MgCoGe (P4/nmm), biaxial ε∥ = +1.5%, (001) plane by r²SCAN → a-axis lattice constant 3.914 Å, c lattice constant 6.039 Å, density 5.595 g/cm^3, average nearest-neighbor distance 2.496 Å, shortest Co–neighbor distance in the first coordination shell 2.378 Å, longest center-to-vertex distance in the Co coordination polyhedron 2.378 Å; vs expt.: unstrained MgCoGe (P4/nmm): a = 3.896, c = 6.193 Å (X-ray diffraction)
Ca4Cu3AuGa2 (Cm), biaxial ε∥ = +2%, (001) plane by r²SCAN → a-axis lattice constant 7.084 Å, length of lattice vector b 9.148 Å, c lattice constant 6.918 Å, density 5.244 g/cm^3, average nearest-neighbor distance 2.744 Å, shortest Au–neighbor distance in the first coordination shell 2.646 Å
MgCdZnO3 (P3m1), uniaxially strained by +0.75% along [1-100] by r²SCAN → a-axis lattice constant 3.333 Å, c lattice constant 8.336 Å, density 5.209 g/cm^3, average nearest-neighbor distance 1.997 Å, shortest O–neighbor distance in the first coordination shell 1.941 Å, longest center-to-vertex distance in the O coordination polyhedron 2.204 Å
CaPd2Sn (R-3m) by r²SCAN → a-axis lattice constant 4.598 Å, c lattice constant 13.99 Å, density 7.227 g/cm^3, average nearest-neighbor distance 2.755 Å, shortest Sn–neighbor distance in the first coordination shell 2.712 Å, longest center-to-vertex distance in the Sn coordination polyhedron 2.712 Å